Calculated properties

Task: estimate the DFT-PBEsol result for InAl2P2As in Imm2.
Answer: average volume per atom 23 Å3/atom

As measured, ScAlO3 (Pnma) has a volume of 9.30 Å³/atom (diffraction).
Task: estimate the DFT-PBEsol result for scandium aluminate (ScAlO3) in C2/m.
Answer: average volume per atom 11 Å3/atom